Al3PtSr (I4mm, no. 107) by HSE06 hybrid DFT -> calculated electronic band gap 0.0 eV
RhCaSi (P4/nmm, no. 129) by r2SCAN meta-GGA -> c-axis resistivity–mean free path product 20.09 10⁻¹⁶ Ω m²
rocksalt tin(II) telluride, under uniaxial strain of +3% in the [110] direction, other dimensions fixed by PET-MAD-S 1.6 (machine-learned potential) -> E_strain 5.589 meV/atom, longitudinal stress in uniaxial tension (+) or compression (−) 1.800 GPa
ScRuCoIn (F-43m) by HSE06 hybrid DFT -> density of states within about 0.2 eV of the Fermi energy 0.509 states/eV per atom, average vF 5.118 10⁵ m/s, GH 77.65 GPa, aggregate Young's modulus Y (VRH) 200.0 GPa, elastic stiffness coefficient c11 251.1 GPa, elastic stiffness coefficient c12 110.2 GPa
Cd5Se4Te (C2/m) by LAK (remark: doubtful: it includes the strain energy of another functional's geometry) -> heat of formation -0.6 eV/atom
CdCaSi (F-43m, no. 216) by HSE12s -> calculated minimum direct band gap 1.348 eV
InK2Cl5 (C2, no. 5) by HSE06 hybrid DFT -> lowest zone-center optical phonon frequency (negative if imaginary) 48.99 1/cm
zirconium diantimonide (I4/mcm, no. 140) by MS-B86bl -> cell volume per atom 24 Å³ per atom; vs expt.: ZrSb2 (Pnnm): volume = 24.13 Å³/atom (diffraction)
Al2Cu3Ru (Cmmm, no. 65), at the lattice parameters of NiCu3Al2 by DFT (PBEsol) -> density of states within about 0.2 eV of the Fermi energy 0.445 states/eV per atom
cadmium cyanamide (R-3m, no. 166), +1.2% shear deformation between [11-20] and [1-100] by r2SCAN+D3(BJ) -> E_strain 0.179 meV/atom, shearing stress (τ) 0.366 GPa
Al2ZnHf (P4/mmm, no. 123) by r2SCAN meta-GGA -> heat of formation -0.4 eV/atom
FePt2Ir (Pmmm, no. 47) by DFT (PBEsol) (remark: not the ground state) -> cell volume per atom 14 Å³ per atom